Computed values

crystal & space group & system & lab value & functional & remark & result \\
\hline
FeSi-type RuSi & P213 & - & band gap = 0.26 eV (electrical transport) & HSE06@PBE & doubtful: the step to a band edge, which was taken from another method's bands, may not hold here & theoretical electronic band gap 0.51 eV \\
CsGaCuAs2 & P-4m2 & - & - & DFT (PBE) & - & theoretical electronic band gap 0.00 eV \\
ordered Cd0.5Zn0.5S & P3m1 & - & - & DFT (PBE) & - & lattice constant a 4.008 angstrom; c 6.630 angstrom; volumetric mass density 4.355 g cm⁻³; mean nearest-neighbour distance 2.412 angstrom \\
zinc-blende CdS & F-43m & - & band gap = 2.42 eV (sphalerite, 298 K) & HSE06@PBE & - & theoretical electronic band gap 2.02 eV \\
TaWN2 & Pmm2 & -0.5% biaxial strain in the (010) plane & - & DFT (PBEsol) & - & theoretical electronic band gap 0.00 eV \\
Sn3Si2C & I-4m2 & - & - & SevenNet-l3i5 (machine-learned potential) & - & c44 33.42 GPa; ν_H 0.326; Vickers hardness H_V from an empirical formula 3.777 GPa; longitudinal sound velocity v_l (polycrystalline) 4.388 km s⁻¹; transverse sound velocity v_t of the polycrystalline aggregate 2.231 km s⁻¹; Debye temperature Θ_D from the average sound velocity 260.4 K \\
FeNi2B3 & C2/m & +1.5% shear strain between [100] and [010] & - & DFT (PBE) & - & total magnetic moment per atom 0.12 μB/atom \\
BiSbTe3 & P3m1 & at 1 GPa & - & rev-vdW-DF2 & doubtful: the gap is so narrow that the bands may be crossed or inverted & theoretical E_g^dir 0.064 eV \\
ordered In0.75Ga0.25Te0.5Se0.5 & P3m1 & +1% uniaxial strain along [1-100], other dimensions held & - & PBE+D3(BJ) & - & mean nearest-neighbour distance 2.681 angstrom; smallest first-neighbour distance of gallium 2.609 angstrom; maximum distance from Ga to its first-shell neighbors 2.701 angstrom \\
alpha-Sn & - & - & Sn (alpha-Sn, diamond structure, Fd-3m): highest zone-centre phonon = 197 cm⁻¹ (film, Raman spectroscopy) & r2SCAN meta-GGA & without LO-TO splitting & highest optical phonon frequency at Γ 190 cm^-1 \\
SnPb4CGe4 & R3m & - & - & PET-OMAD-S (machine-learned potential) & - & formation energy 0.56 eV/atom \\
Fe2PtNi & Cmmm & +3% biaxial strain in the (010) plane, other dimensions held & - & DFT (PBEsol) & doubtful & strain energy 31.27 meV per atom \\
bcc W & - & - & volume = 15.85 Å³/atom (diffraction) & DFT (PBE) & - & mean atomic volume 16.1 Å3/atom \\
ThNi2 & Fd-3m & on the lattice of ThIr2 & - & DFT (PBEsol) & - & total magnetic moment per atom 0.00 μB/atom \\
CoNi2Cu & P4mm & - & - & DFT-LDA & - & DOS within ~0.2 eV of E_F 1.139 states/eV per atom; mean Fermi velocity ⟨v_F⟩ 2.496 10⁵ m/s; degree of spin polarisation around E_F -61.67 %; maximum local spin moment 1.644 μ_B \\
ordered Cd0.25Zn0.75Se & P3m1 & - & - & DFT (PBE) & - & B_0 53 GPa \\
ordered CuAl0.5Ga0.5O2 & P-3m1 & - & - & DFT-LDA & - & mean atomic volume 10.2 Å3/atom \\
Sr2TiNbO6 & P4/mmm & - & - & DFT (PBEsol) & - & mean atomic volume 12.4 Å3/atom \\
hexagonal ReB2 & P6_3/mmc & - & volume = 9.08 Å³/atom (diffraction) & PET-OMat-S (machine-learned potential) & - & mean atomic volume 9.2 Å3/atom \\
SrAuMnAs2 & I-4m2 & - & - & DFT (PBEsol) & - & mean atomic volume 20.9 Å3/atom \\
ordered Al0.5In0.5GaO3 & P-3m1 & - & - & SevenNet-l3i5+D3(BJ) (machine-learned potential) & - & VRH shear modulus G 68.64 GPa; aggregate Young's modulus Y (VRH) 184.0 GPa; c11 280.8 GPa; c12 193.2 GPa; c13 120.9 GPa; c33 301.2 GPa \\
HfZr2N3 & Cmcm & -3% biaxial strain in the (001) plane, other dimensions held & - & PET-OMAD-S (machine-learned potential) & - & strain energy 47.57 meV per atom; mean biaxial stress (tension positive) -23.42 GPa \\
Al5NP4 & R3m & - & - & GFN1-xTB (tight binding) & - & min. optical phonon freq. at Γ (imag. as negative) 63.52 cm^-1 \\
Co2Ni2Pd & R-3m & - & - & PET-OMat-S (machine-learned potential) & - & c44 76.13 GPa; ν_H 0.285; longitudinal sound velocity v_l (polycrystalline) 5.553 km s⁻¹; transverse sound velocity v_t of the polycrystalline aggregate 3.046 km s⁻¹; Debye temperature Θ_D from the average sound velocity 443.0 K \\
BaSnZr2O6 & Pmm2 & -0.5% biaxial strain in the (001) plane & - & r2SCAN meta-GGA & - & maximum distance from O to its first-shell neighbors 2.370 angstrom \\
8H-ZnS & P6_3mc & -2% biaxial strain in the (0001) plane & unstrained ZnS (8H, P63mc): band gap = 3.83 eV & DFT (PBE) & - & theoretical E_g^dir 2.065 eV \\
rhombohedral LaAlO3 & - & +2% biaxial strain in the (11-20) plane & unstrained LaAlO3 (R-3c): refractive index = 2 (at 1240 nm, spectroscopic ellipsometry); unstrained LaAlO3 (perovskite, R-3c): electronic permittivity = 4.51 (single crystal, FTIR reflectivity with factorized TO-LO fit) & DFT-LDA & - & min. optical phonon freq. at Γ (imag. as negative) -52.25 cm^-1; orientationally averaged electronic relative permittivity ε_r,∞ 4.731; long-wavelength index of refraction (isotropic average) 2.175 \\
Ga5AlAs6 & Cm & -0.75% biaxial strain in the (001) plane & - & MACE-MPA-0+D3(BJ) (machine-learned potential) & - & strain energy 1.288 meV per atom; mean biaxial stress (tension positive) -1.224 GPa \\
3R-GaSe & - & -1.5% biaxial strain in the (0001) plane & unstrained GaSe (P63/mmc): volume = 24.13 Å³/atom (diffraction) & DFT-LDA & - & mean atomic volume 23.2 Å3/atom \\
Pt2Al3 & P-3m1 & - & - & MACE-MPA-0 (machine-learned potential) & - & mean atomic volume 16.2 Å3/atom \\
HfGeO4 & P4/nbm & - & - & r2SCAN meta-GGA & - & volumetric mass density 8.624 g cm⁻³; mean nearest-neighbour distance 1.853 angstrom; lattice constant a 5.088 angstrom; c 4.688 angstrom; ⟨d_NN⟩ (Hf site, 6-fold coordination) 2.186 angstrom \\
NbW3Se8 & Pmm2 & -3% biaxial strain in the (010) plane, other dimensions held & - & PBE+D3(BJ) & doubtful & DOS within ~0.4 eV of E_F 0.295 states/eV per atom \\